DFT results

[PBE+U] thallium metavanadate [Pbcm]: total magnetic moment per atom = 0.00 μB per atom
[mBJ] GaAl4As5 [Cm]: hole effective mass (harmonic mean over directions) = 0.286 m_e
[DFT (PBEsol)] Li2CdPb [Fm-3m]: mean atomic volume = 19.1 Å^3/atom; vs measured: volume = 18.71 Å³/atom (diffraction)
[DFT (PBE)] Ni2In-type Mn2Sn, +1% uniaxial deformation along [1-100] (remark: doubtful): spin polarisation near the Fermi level = -5.84 %